DFT results

Formula; Symmetry; Case; Theory; Calculated energy band gap [eV]; experimental value
monoclinic Co2Ni2Ru(100) surface; C2/m; 3.6 Å film; HSE06 hybrid DFT; 0.00; -
tetragonal Al2CuNiRu(100) surface; I4mm; 5.9 Å film; r2SCAN meta-GGA; 0.00; -
orthorhombic Cu2GeSSe2; Imm2; -; DFT (PBEsol); 0.00; -
YPtGa4; Cmcm; -; HSE06 hybrid DFT; 0.00; -
TaNb4Mn5; P4/mmm; (101) surface, 8.9 Å film; r2SCAN meta-GGA; 0.00; -
tetragonal AuHf4Ir(110) surface; P4/mmm; 9.1 Å film; DFT-LDA; 0.00; -
Ti3Zn2Ga; Cmmm; (100) surface, 5.9 Å film; HSE06 hybrid DFT; 0.00; -
Sc3GaO; P63/mmc; (10-10) surface, 5.3 Å film; r²SCAN+rVV10; 0.00; -
fluorite-type AuIn2(311) surface; -; 11.8 Å film; HSE06 hybrid DFT; 0.00; bulk AuIn2 (Fm-3m): band gap = 0 eV (a metal, no gap)
Al5NP3As; Imm2; (010) surface, 5.7 Å film; HSE06 hybrid DFT; 0.33; -
YScGe2; Pmc21; (010) surface, 16.7 Å film; BLYP; 0.00; -
cubic BaO6SrTaZr; F-43m; -; HSE06 hybrid DFT; 0.00; -
rhombohedral Al2NP(11-20) surface; R3m; 3.5 Å film; HSE06 hybrid DFT; 3.62; -
monoclinic Pt3S2Se3Te; Cm; nanosheet, 3 layers; HSE06+D3(BJ); 0.70; -
Ge3Si5; I-42m; -; HSE12; 1.26; -
rhombohedral AgBaGaMg(11-20) surface; R3m; 4.7 Å film; r2SCAN meta-GGA; 0.00; -
AuAg5; P-62m; (10-10) surface, 8.6 Å film; HSE06 hybrid DFT; 0.00; -
rhombohedral BrCsO3; R3m; -; HSE06 hybrid DFT; 5.93; -
monoclinic Mo3S2Se4; Cm; nanosheet, 2 layers; DFT-LDA; 0.97; -
monoclinic Al4Ga2N5P; C2; -; HSE06 hybrid DFT; 1.16; -
cubic NbRhRuSc(110) surface; F-43m; 13.4 Å film; r2SCAN meta-GGA; 0.00; -
monoclinic BaN3W(010) surface; C2/m; 3.9 Å film; vdW-DF-cx; 0.82; -
trigonal AgSe2Y(10-10) surface; P-3m1; 13.9 Å film; r2SCAN meta-GGA; 1.33; -
rhombohedral GaIn3P2Sb2(11-20) surface; R3m; 6.5 Å film; HSE06 hybrid DFT; 0.95; -
orthorhombic AlAs3BGa; Imm2; -; vdW-DF3-opt2; 0.74; -
Zn2In2S5; R3m; sheet, 2 layers; rev-vdW-DF2; 0.00; bulk Zn2In2S5 (IIIa, R3m): band gap = 2.65 eV (77 K, direct, E perpendicular to c, reflection)
orthorhombic Mo2V3W3(100) surface; Immm; 7.7 Å film; HSE06 hybrid DFT; 0.00; -
Zn3CdGe2Pb2As8; C2; -; HSE06 hybrid DFT; 0.00; -
tetragonal BaPtSi3(100) surface; I4mm; 11.0 Å film; r2SCAN meta-GGA; 0.00; bulk BaPtSi3 (BaNiSn3 type, I4mm): band gap = 0 eV (a metal, no gap)
orthorhombic Hf2N2O3Zr; Amm2; -; DFT (PBEsol); 3.01; -
TiPtAu; P4/nmm; (100) surface, 10.1 Å film; HSE06 hybrid DFT; 0.00; -
trigonal Au2Ge2ScY(11-20) surface; P3m1; 6.5 Å film; r²SCAN+D3(BJ)+SOC; 0.00; -